Crystal	Symmetry	System	Theory	Result	experiment
chalcopyrite MgSiAs2	-	-	HSE06	calculated least direct gap 1.82 eV; density 3.58 g/cm³; energy above competing phases -14 meV/atom	band gap = 1.83 eV
BaPdS2	Cmcm, No. 63	-	r2SCAN+rVV10	density 5.05 g/cm³; energy above competing phases 15 meV/atom; cohesive energy 4.65 eV/atom	-
Pd2HgZn	P4/mmm, No. 123	-	GGA-PBEsol	density 12.97 g/cm³; states at Fermi level 0.23 per eV per atom	-
YIrC	P4/mmm	-	r2SCAN+rVV10, from the Fermi surface	mean plasma frequency 6.49 eV	-
ScOF	Imma, No. 74	-	r2SCAN, of the electrons alone, at long wavelengths	refractive index 1.744; birefringence 0.367	-
Na5Zr2F13	C2/m, No. 12	-	r²SCAN	magnetic moment 0.0 μB/atom	-
NaSbS2	P4_122, No. 91	-	HSE06	calculated band gap 1.5 eV	NaSbS2 (monoclinic, C2/c): band gap = 1.73 eV (powder, 300 K, UV-Vis diffuse reflectance)
AlB2-type MgB2	-	-	r2SCAN, quasi-harmonic to first order	mean linear thermal expansion at 300 K by r2SCAN 8.5 10⁻⁶/K; mean linear thermal expansion from 300 to 1000 K by r2SCAN 11.2 10⁻⁶/K; mean Grüneisen parameter at 300 K by r2SCAN 1.30; thermal pressure coefficient at 300 K by r2SCAN 3.66 MPa/K	linear thermal expansion coefficient = 8.3 10⁻⁶/K (298 K, approximate value)
TlTaCl6	C2/c, No. 15	-	r2SCAN, of the electrons alone, at long wavelengths	birefringence 0.080; refractive index 2.012	-
KMo3Te9	Cm, No. 8	-	r2SCAN+rVV10	formation energy -0.3 eV/atom	-
Bi3Se4	R-3m, No. 166	-	r2SCAN+rVV10	formation energy -0.3 eV/atom	formation enthalpy = -204.5 kJ/mol (powder, 298 K, EMF of concentration cells)
SiTeS	Cc, No. 9	-	r2SCAN+rVV10	magnetic moment 0.0 μB/atom	-
AlB2-type YB2	P6/mmm	-	r²SCAN	resistivity at 300 K of a square wire 8 nm wide in r2SCAN 27.4 μΩ cm	-
CaMg2Sn2	I4/mmm, No. 139	-	r²SCAN	formation energy -0.4 eV/atom	-
RbAu3Se2	P-3m1, No. 164	-	HSE06 with spin-orbit coupling	calculated band gap 2.0 eV	-
LiZn2Ge	Fm-3m, No. 225	-	r²SCAN	formation energy 0.0 eV/atom	-
ScTiAl6	P4/mmm, No. 123	-	phonons alone in r2SCAN, at 300 K	mean free path of electrons at 300 K in r2SCAN 15.0 nm	-
Bi4SnTe4	P-3m1, No. 164	-	optB86b-vdW	magnetic moment 0.0 μB/atom	-
Sr4SiAs4	P-43m, No. 215	no spin	r2SCAN+rVV10	density 4.40 g/cm³; cohesive energy 3.85 eV/atom	-
SrBiAlO4	Cm	-	r²SCAN	formation energy -2.5 eV/atom	-
CaCu2Si	P6_3/mmc, No. 194	-	GGA-PBEsol	density 4.66 g/cm³; states at Fermi level 0.34 per eV per atom	-
NbCl2F2	Immm, No. 71	-	r2SCAN+D4	magnetic moment 0.0 μB/atom	-
Ni3Cd2S2	R-3m	-	GGA-PBEsol	ratio of the highest to the lowest resistivity by direction 2.95; phonon-limited resistivity at 300 K along the best direction 12.39 μΩ cm; resistivity at 300 K of a square wire 8 nm wide 26.7 μΩ cm; Drude lifetime of the electrons at 300 K 22.0 fs; plasma energy in PBEsol 3.74 eV; phonon-limited resistivity at 77 K by Ziman's formula 2.58 μΩ cm	-
KScTe2	R3m, No. 160	element: K	r2SCAN+rVV10, harmonic	frequency of the lowest optical phonon at the zone's centre by r2SCAN with dispersion forces (negative if imaginary) 92 cm⁻¹; highest phonon at Γ without the LO shift by r2SCAN 248 cm⁻¹; lowest phonon among the waves that double the cell (negative if imaginary) by r2SCAN 32 cm⁻¹; most imaginary phonon (negative, or 0 if there is none) by r2SCAN 0 cm⁻¹; top of the phonon spectrum by r2SCAN 256 cm⁻¹; mean phonon frequency by r2SCAN 121 cm⁻¹	-